Simulation summary

When Fe2MoO6 (space group P42/mnm) is calculated with r2SCAN+U, the largest atomic moment is 3.97 μB, the magnetisation is 0.00 T and the lead of parallel spins over the best other order is -100 meV per magnetic atom.
When Co2TeSe3 (space group P21) is calculated with DFT (r2SCAN), the largest atomic moment is 1.27 μB, the magnetisation is 0.21 T, the size of the spin polarisation at Fermi level is 98 % and the lead of parallel spins over the best other order is 44 meV per magnetic atom.
When K2AgF6 (space group I4/mmm) is calculated with r2SCAN+rVV10, the largest atomic moment is 0.37 μB, the magnetisation is 0.00 T and the lead of parallel spins over the best other order is -3 meV per magnetic atom.
When Rb2Mn3S4 (space group Ibam) is calculated with DFT (PBE), the largest atomic moment is 3.77 μB, the magnetisation is 0.00 T and the lead of parallel spins over the best other order is -494 meV per magnetic atom.
We ran DFT (PBE) on W2MnB2 (space group P4/mbm) and found that its largest atomic moment is 1.87 μB, its magnetisation is 0.00 T, its size of the spin polarisation at Fermi level is 0.0 % and its lead of parallel spins over the best other order is -32 meV per magnetic atom.
We ran r2SCAN+rVV10 on Li2Cu3Mn5Te10 (space group P2) and found that its largest atomic moment is 4.19 μB, its magnetisation is 0.41 T, its size of the spin polarisation at Fermi level is 100 % and its lead of parallel spins over the best other order is 33 meV per magnetic atom.
We ran r2SCAN+U on CaV2Cl6 (space group P-31m) and found that its largest atomic moment is 2.50 μB, its magnetisation is 0.00 T and its lead of parallel spins over the best other order is -11.5 meV per magnetic atom.
We ran DFT (PBE) on KNpO3 (space group Pm-3m) and found that its largest atomic moment is 1.84 μB, its magnetisation is 0.29 T, its size of the spin polarisation at Fermi level is 100 % and its lead of parallel spins over the best other order is 50 meV per magnetic atom.
We ran DFT (r2SCAN) on WFeCo4Ga2 (space group I41/amd) and found that its largest atomic moment is 3.09 μB, its magnetisation is 0.97 T, its size of the spin polarisation at Fermi level is 100 % and its lead of parallel spins over the best other order is 108 meV per magnetic atom.
We ran DFT (r2SCAN) on CsRuSe2 (space group Fddd) and found that its largest atomic moment is 1.17 μB, its magnetisation is 0.00 T and its lead of parallel spins over the best other order is -48 meV per magnetic atom.
When Gd2InGe2 (space group P4/mbm) is calculated with DFT (PBE), the largest atomic moment is 6.97 μB, the magnetisation is 0.00 T, the size of the spin polarisation at Fermi level is 0.0 % and the lead of parallel spins over the best other order is -18 meV per magnetic atom.
We ran r2SCAN+U on RbCoO2 (space group P212121) and found that its largest atomic moment is 2.68 μB, its magnetisation is 0.00 T and its lead of parallel spins over the best other order is -245 meV per magnetic atom.
When U2BiH2 (space group I4/mmm) is calculated with DFT (PBE), the largest atomic moment is 2.11 μB, the magnetisation is 0.89 T, the size of the spin polarisation at Fermi level is 76 % and the lead of parallel spins over the best other order is 103 meV per magnetic atom.
We ran DFT (PBE) on Cs4Rb3GdO5 (space group R3) and found that its largest atomic moment is 6.74 μB, its magnetisation is 0.20 T and its lead of parallel spins over the best other order is 0.0 meV per magnetic atom.
When CaFeH4 (space group Cmcm) is calculated with DFT (PBEsol) (remark: the magnetic order is undecided), the largest atomic moment is 0.24 μB, the magnetisation is 0.06 T, the size of the spin polarisation at Fermi level is 57 % and the lead of parallel spins over the best other order is 2 meV per magnetic atom.
When Ta2VSn (space group P42/mmc) is calculated with DFT (r2SCAN), the largest atomic moment is 1.46 μB, the magnetisation is 0.00 T, the size of the spin polarisation at Fermi level is 0.0 % and the lead of parallel spins over the best other order is -66 meV per magnetic atom.
We ran r2SCAN+U on Gd2MgMnO6 (space group R-3) and found that its largest atomic moment is 6.86 μB, its magnetisation is 0.00 T and its lead of parallel spins over the best other order is -3 meV per magnetic atom.
We ran PBE+U on YNiO3 (space group Pm-3m) and found that its largest atomic moment is 1.24 μB, its magnetisation is 0.22 T, its size of the spin polarisation at Fermi level is 100 % and its lead of parallel spins over the best other order is 143 meV per magnetic atom. Experimentally, YNiO3 (phase not stated) has an ordered moment of 0.7 μB (for Ni, Ni4+ site, contracted octahedra, neutron diffraction).
When NaVCl3 (space group Cmcm) is calculated with DFT (r2SCAN), the largest atomic moment is 2.37 μB, the magnetisation is 0.00 T and the lead of parallel spins over the best other order is -162 meV per magnetic atom.
We ran r2SCAN+U on NiFe2F6 (space group C2/m) and found that its largest atomic moment is 3.46 μB, its magnetisation is 0.67 T and its lead of parallel spins over the best other order is -23 meV per magnetic atom.
When CoSb2O6 (space group P42/mnm) is calculated with DFT (r2SCAN), the largest atomic moment is 2.57 μB, the magnetisation is 0.35 T and the size of the spin polarisation at Fermi level is 66 %. In experiments on CoSb2O6 (P42/mnm), the ordered moment is 3.3 μB (powder, for Co, neutron diffraction).
We ran r2SCAN+U on Li4Fe3VO8 (space group P1) (remark: the magnetic order is undecided) and found that its largest atomic moment is 3.72 μB, its magnetisation is 0.00 T and its lead of parallel spins over the best other order is -124 meV per magnetic atom.
We ran r2SCAN+U on O'3-NaNiO2 and found that its largest atomic moment is 0.99 μB and its lead of parallel spins over the best other order is -4.3 meV per magnetic atom. In the lab, it shows an ordered moment of 1 μB (monoclinic Jahn-Teller distorted layered structure, powder, for Ni, neutron diffraction).
When V5O4F2 (space group P-3m1) is calculated with r2SCAN+U+rVV10 (remark: the magnetic order is undecided), the largest atomic moment is 2.19 μB and the magnetisation is 0.00 T.
We ran r2SCAN+U on BaCrF6 (space group C2/m) (remark: the magnetic order is undecided) and found that its largest atomic moment is 1.62 μB, its magnetisation is 0.21 T and its lead of parallel spins over the best other order is 0.0 meV per magnetic atom.
We ran DFT (r2SCAN) on SrLaTiMoO6 (space group Pc) and found that its largest atomic moment is 1.40 μB, its magnetisation is 0.00 T and its lead of parallel spins over the best other order is -88 meV per magnetic atom.
We ran r2SCAN+U on Al2V3O6 (space group C2/m) (remark: the magnetic order is undecided) and found that its largest atomic moment is 2.07 μB, its magnetisation is 0.00 T and its lead of parallel spins over the best other order is -360 meV per magnetic atom.
When MnGaAl (space group I4/mmm) is calculated with DFT (r2SCAN), the largest atomic moment is 2.58 μB, the magnetisation is 0.00 T, the size of the spin polarisation at Fermi level is 0.0 % and the lead of parallel spins over the best other order is -30.4 meV per magnetic atom.
When U5SiSb3 (space group P63/mcm) is calculated with DFT (PBE), the largest atomic moment is 2.32 μB, the magnetisation is 0.68 T, the size of the spin polarisation at Fermi level is 74 % and the lead of parallel spins over the best other order is 10 meV per magnetic atom.
When Rb2NiPdF6 (space group P4/mmm) is calculated with r2SCAN+U, the largest atomic moment is 1.71 μB and the magnetisation is 0.00 T.
We ran r2SCAN+rVV10 on Rb3Cr4O12 (space group R3) and found that its largest atomic moment is 2.36 μB, its magnetisation is 0.00 T and its lead of parallel spins over the best other order is -2 meV per magnetic atom.
When TiSi2S4Cl3 (space group Pmma) is calculated with DFT (r2SCAN), the largest atomic moment is 0.51 μB, the magnetisation is 0.00 T and the lead of parallel spins over the best other order is -28 meV per magnetic atom.